Computed values

Task: estimate the AM05 result for tongbaite (Cr3C2).
Answer: lattice constant a 5.413 Å, lattice constant b 2.757 Å and lattice constant c 11.341 Å
Measurements on it find a = 5.533, b = 2.829, c = 11.472 Å (diffraction, on the paper's own axes).